Computed values

RuNbWTa (space group F-43m) by r²SCAN (remark: without LO-TO splitting) → highest-frequency Γ mode without LO–TO splitting 250 cm^-1
CuAu I, at a pressure of 6 GPa by PBEsol → volume per atom 13.8 A^3/atom; vs measured: CuAu (P4/mmm) at ambient pressure: volume 14.39 Å³/atom (diffraction)
AlSb (space group F-43m), at a pressure of 4 GPa by PBEsol → VRH shear modulus G 29.13 GPa, E_VRH 76.83 GPa, second-order elastic constant C11 96.54 GPa, second-order elastic constant C12 57.64 GPa, second-order elastic constant C44 38.19 GPa; vs measured: AlSb (F-43m) at ambient pressure: shear modulus 31.9 GPa, C11 87.69 GPa (single crystal, 298 K), C12 44.27 GPa (single crystal, 300 K), C44 40.76 GPa; AlSb (zincblende, F-43m) at ambient pressure: Young's modulus 79.4 GPa (isotropic polycrystal average)
Ca2PBr (space group R-3m) by PBEsol → calculated density 3.025 g cm⁻³, mean NN distance 2.892 angstrom, a-axis length 4.179 angstrom, lattice constant c 20.80 angstrom, ⟨dNN⟩ (Br site, 6-fold coordination) 3.160 angstrom
rocksalt ScP (space group Fm-3m), at a pressure of 4 GPa by r²SCAN → density of states within about 0.2 eV of the Fermi energy 0.107 states/eV per atom, unscreened plasma energy averaged over polarisation directions 2.922 eV, mean ρ0 × λ over crystal directions 44.14 10⁻¹⁶ Ω m²
MAX-phase GaTi2C by PBEsol → volume per atom 13.3 A^3/atom
AlSrSiH (space group P3m1), -0.75% equibiaxial strain in (0001) by PBE → volume per atom 19.0 A^3/atom
CaF2 (space group Fm-3m) by HSE06 → calculated energy gap 9.49 eV; vs measured: band gap 12.6 eV
InNaRb2F6 (space group Fm-3m), with the lattice vectors of Cs2NaInF6 by PBEsol → mean NN distance 2.327 angstrom, ⟨dNN⟩ (Rb site, 12-fold coordination) 3.139 angstrom
AlBN2 (space group Pm) by rev-vdW-DF2 → a-axis length 3.142 angstrom, unit-cell parameter b 2.797 angstrom, lattice constant c 4.449 angstrom, calculated density 2.853 g cm⁻³, mean NN distance 1.537 angstrom, lattice parameter β (conventional cell) 101.6 deg
AgAl (space group I41/amd) by PBEsol → a-axis length 3.978 angstrom, lattice constant c 8.214 angstrom, calculated density 6.891 g cm⁻³, mean NN distance 2.813 angstrom
tetragonal Ni2BaAs2 by PBE → density of states within about 0.2 eV of the Fermi energy 0.749 states/eV per atom
CdPbSe2 (space group P-4m2) by r2SCAN+SOC → conduction-band effective mass 0.32 m0
α-NiS (space group P63/mmc) by PW91 (remark: doubtful) → average vF 3.594 10⁵ m/s
ScLiS2 (space group R-3m), at a pressure of 2 GPa by PET-OMat-S (machine-learned potential) → average κL at room temperature 5.372 W m⁻¹ K⁻¹, phonon thermal conductivity perpendicular to the c-axis at room temperature 6.764 W m⁻¹ K⁻¹, phonon thermal conductivity along the c-axis at room temperature 2.589 W m⁻¹ K⁻¹, isotropic average of the lattice thermal conductivity tensor at room temperature in the absence of isotopic disorder 5.397 W m⁻¹ K⁻¹
wurtzite MgTe (space group P63mc) by PBEsol → a-axis length 4.562 angstrom, lattice constant c 7.414 angstrom, calculated density 3.775 g cm⁻³, mean NN distance 2.788 angstrom; vs measured: a = 4.53, c = 7.38 Å (wurtzite), density 3.86 g/cm³ (wurtzite, calculated density)
AgRu3 (space group P4/mmm) by r²SCAN → density of states within about 0.2 eV of the Fermi energy 1.240 states/eV per atom, average vF 3.789 10⁵ m/s, VRH shear modulus G 106.6 GPa, E_VRH 277.1 GPa, second-order elastic constant C11 428.7 GPa, second-order elastic constant C12 122.4 GPa
AuCs (space group Pm-3m), [001] axis strained uniaxially by -1.2% by PBEsol+D3 (remark: doubtful) → conduction-band effective mass 0.22 m0
rock-salt ScN (space group Fm-3m) by PW91 → volume per atom 11.4 A^3/atom; vs measured: volume 10.94 Å³/atom (diffraction)
Co2RhTa (space group P4/mmm) by PBEsol → density of states within about 0.2 eV of the Fermi energy 0.855 states/eV per atom, average vF 3.047 10⁵ m/s, VRH shear modulus G 152.6 GPa, E_VRH 387.0 GPa, second-order elastic constant C11 427.9 GPa, second-order elastic constant C12 223.1 GPa
B2 RuTi by PBEsol → volume per atom 14.1 A^3/atom; vs measured: volume 14.47 Å³/atom (diffraction)
Heusler InCu2Y by PBEsol → volume per atom 17.5 A^3/atom; vs measured: volume 17.98 Å³/atom (diffraction)
NaHF2 (space group R-3m), at a pressure of 2 GPa by PBEsol → volume per atom 11.3 A^3/atom; vs measured: NaHF2 (R-3m) at ambient pressure: volume 11.98 Å³/atom (diffraction)
delta-HAlO2 (space group Pmn21), +3% equibiaxial strain in (001) by MACE-MPA-0 (machine-learned potential) → strain energy 14.50 meV atom⁻¹, mean in-plane normal stress in the tension-positive convention 10.01 GPa